Computed values

We ran evGW@r2SCAN on MgSbTe2Br (space group C2/m) and found that its calculated electronic band gap is 2.21 eV.
When YPb2SbO6 (space group Fm-3m) is calculated with DFT-HSE06, the calculated electronic band gap is 3.63 eV.
When WMoO6 (space group Cmmm) is calculated with PBE0@PBE, the calculated electronic band gap is 2.46 eV.
We ran DFT (LDA) on NiPt2Zr3Ge3 (space group P3m1) and found that its calculated electronic band gap is 0.87 eV.
When AlCdNO (space group Pmc21) is calculated with DFT-r2SCAN, the calculated electronic band gap is 1.15 eV.
When Ni5Sc (space group P6/mmm) (+2.25% shear, axes [1-100] and [11-20]) is calculated with r2SCAN+rVV10, the calculated electronic band gap is 0.00 eV.
When ZrBaO3 (space group I4/mcm) (+6.75% shear, axes [100] and [001]) is calculated with evGW@r2SCAN, the calculated electronic band gap is 5.20 eV. In experiments on unstrained ZrBaO3 (cubic perovskite, Pm-3m), the band gap is 4.74 eV (UV-visible transmittance).
We ran r2SCAN+rVV10+SOC on ordered TiTaTe0.25Se0.75 (space group I4mm) and found that its calculated electronic band gap is 0.00 eV.
We ran DD-r2SCANH on AgH2OCl (space group Pmma) (under biaxial strain of +2% in the (001) plane) and found that its calculated electronic band gap is 4.35 eV.
When BiN2F5 (space group Immm) (on the lattice of SbN2F5) is calculated with DD-PBE0, the calculated electronic band gap is 7.52 eV.
We ran DFT-HSE06 on Ni3Cr3Ca2SrP6 (space group F222) (at 6 gigapascals) and found that its calculated electronic band gap is 0.00 eV.
We ran HSEsol on As2S2Se (space group R-3m) and found that its calculated electronic band gap is 1.15 eV. In the lab, As2S2Se (amorphous) shows an optical gap of 1.79 eV (298 K, glass; edge at 15% transmission, 0.178 cm thick (absorption about 8 cm-1), optical transmission).
We ran DFT-HSE06 on hemusite (MoSnCu6S8) (+3.6% shear, axes [110] and [001]) and found that its calculated electronic band gap is 1.72 eV.
We ran DFT-HSE06 on Zn2Pb3Te5 (space group Cm) and found that its calculated electronic band gap is 0.66 eV.
When Pd2Pt2Ba2As3 (space group I-4m2) is calculated with HSE12s, the calculated electronic band gap is 0.00 eV.
When Pd3FePt4 (space group P4/mmm) is calculated with DFT-HSE06, the calculated electronic band gap is 0.00 eV.